Calculated properties

[DFT-PBEsol] A15 V3Si [Pm-3n], Zn_Si center, 12.5% Zn doping (remark: doubtful): electronic density of states near the Fermi level (within about 0.4 eV) = 1.201 states/eV per atom
[RPBE] WTaCN [Pmm2]: electronic density of states near the Fermi level (within about 0.4 eV) = 0.095 states/eV per atom
[PBEsol+D3(BJ)] Bi2Te2Se, 2D sheet (remark: doubtful): electron affinity (EA) = 4.7 eV
[r²SCAN+D3(BJ)] (001)-oriented gamma-TeO2 surface, film thickness 17.6 Å: theoretical bandgap = 3.3 eV [experimental value: bulk TeO2 (amorphous): optical gap = 3.37 eV]
[DFT-PBE] (10-10)-oriented SnLiNa2 surface [P6_3/mmc], film thickness 13.0 Å: avg. NN distance rNN = 2.942 Å, film thickness t from the outermost nuclear positions = 11.00 Å, shortest interatomic distance = 2.685 Å
[DFT-PBE] SnPb6GeI16, 2D sheet: E_mix (reference: Pb3SnI8 and Pb3GeI8 sheets of the same type) = -0.093 meV atom⁻¹
[MACE-MPA-0 (machine-learned potential)] Cu2Th [P6/mmm]: formation enthalpy = -0.2 eV/atom
[DFT-PBE] cuprostibite (Cu2Sb), (001)-oriented surface, film thickness 6.2 Å (remark: doubtful): electronic density of states near the Fermi level (within about 0.2 eV) = 0.375 states/eV per atom
[rSCAN] (100)-oriented FeLiP surface [P4/nmm], film thickness 7.3 Å (remark: doubtful): vacuum work function = 4.4 eV
[DFT-HSE06] gamma-InSe [R3m], 2D sheet, layer number N = 1: theoretical bandgap = 2.5 eV [experimental value: InSe (gamma, layered, R3m): optical gap = 1.9 eV (few layers, 2 layers, photoluminescence)]
[PBE+D3] Sb4SSe3I4 [Pm], Cl_Se center (site 2 of 3), 1 of 6 replaced (remark: doubtful: it includes the strain energy of another functional's geometry): ΔE_sub = 0.3 eV
[DFT-PBEsol] GaB2Al3N6 [P31m]: mass per unit volume = 3.972 g cm⁻³, avg. NN distance rNN = 1.705 Å, lattice parameter a = 5.094 Å, lattice parameter c = 4.769 Å, Ga–neighbour distance averaged over the 4 closest atoms = 2.010 Å, B–neighbour distance averaged over the 4 closest atoms = 1.642 Å
[HSE06@PBE] InAs, slab cut parallel to the (110) plane, thickness of about 9 Å, with substitution of the outermost As by P: ionization potential (IP) = 5.5 eV
[vdW-DF-cx] MoF3 [R-3c]: highest spin magnetic moment among all atomic sites = 2.313 Bohr magnetons [experimental value: ordered moment = 3 μB (distorted ReO3 type, for Mo)]
[DFT-PBEsol] Cd2SeTe [P3m1], neutral Se_Te center, 36-atom supercell: average outward breathing displacement of the defect's nearest neighbours = -0.133 Å, displacement d_max of the most displaced host atom = 0.149 Å
[PBE+D3] BiSbI6 [R3], 2D sheet, 2-layer: directionally averaged hole effective mass (harmonic mean) = 2.337 m₀
[DFT-PBE] TiZr2HfO8 [Cmm2], neutral V_O center (site 2 of 4), 24 atoms per supercell, pure elements as reference (remark: doubtful: it includes the strain energy of another functional's geometry): energy of formation = 6.4 eV
[DFT-r2SCAN] C15 TaBe2: lattice parameter a = 6.510 Å [experimental value: a = 6.51 Å (MgCu2 type)]
[DFT-PBEsol] (001)-oriented FeSi-type OsSi surface, film thickness 7.1 Å: E_surf = 2.9 J/m²
[DFT-PBEsol] (100)-oriented TiHfO4 surface [Pmn2_1], film thickness 5.8 Å: ionization potential (IP) = 7.6 eV
[DFT-PBE] skippenite (Bi2Se2Te) [R-3m], sheet, 1 layer: ionization potential (IP) = 5.9 eV
[PBEsol+SOC] Pt4Ru, slab cut parallel to the (001) plane, ~14 Å thick ({110} of the parent cubic lattice): theoretical bandgap = 0.0 eV
[PET-MAD-S 1.6 (machine-learned potential)] Sn4Si3Ge5 [Cm]: Hill shear modulus = 31.53 GPa, E_Hill = 80.07 GPa, maximum phonon frequency at Γ (simulation cell) = 377.7 cm-1, ΔH_mix relative to SnSi2 (Cm) and SnGe2 (Cm) = 1.301 meV atom⁻¹, VRH Poisson's ratio = 0.270, HV (empirical estimate) = 4.761 GPa
[DFT-PBEsol] PdTe, slab cut parallel to the (11-20) plane, thickness of about 10 Å, with substitution of the outermost Pd by Ni: theoretical bandgap = 0.0 eV
[DFT-PBEsol] W3Ge2Si4 [C2/m], (100) surface, 17.9 Å film: avg. NN distance rNN = 2.536 Å, film thickness t from the outermost nuclear positions = 17.34 Å, shortest interatomic distance = 2.344 Å
[DFT-PBE] WMoS4, neutral V_S center (next to 1 Mo and 2 W) in a sheet, 36 atoms per supercell, pure elements as reference (remark: doubtful: it includes the strain energy of another functional's geometry): energy of formation = 2.7 eV
[DFT-PBE] (0001)-oriented Sn surface [P6_3/mmc], 3.8 Å film with H-terminated surfaces: ionization potential (IP) = 5.0 eV
[DFT (LDA)] Hf2Ti2CN [Pm] (remark: doubtful: it includes the strain energy of another functional's geometry): formation enthalpy = -1.1 eV/atom
[DFT-PBE] Ti3TaSi4 [Pmmm], neutral V_Si center (site 2 of 2), 32 atoms per supercell, pure elements as reference: energy of formation = 2.0 eV
[DFT-PBEsol] CoAu [P4/mmm]: electronic density of states near the Fermi level (within about 0.4 eV) = 1.324 states/eV per atom, spin polarisation near the Fermi level = -76.25 %, highest spin magnetic moment among all atomic sites = 1.737 Bohr magnetons, alloy formation energy referenced to the Fm-3m phases of gold and cobalt = 282.9 meV atom⁻¹
[DFT-r2SCAN] Zn5Mg2O7 [R3m], neutral V_O center (site 3 of 7), 42-atom supercell: average outward breathing displacement of the defect's nearest neighbours = -0.203 Å, displacement d_max of the most displaced host atom = 0.293 Å
[r²SCAN+D3(BJ)] W2MoNbSe8 [Pmm2]: Mo–neighbour distance averaged over the 6 closest atoms = 2.535 Å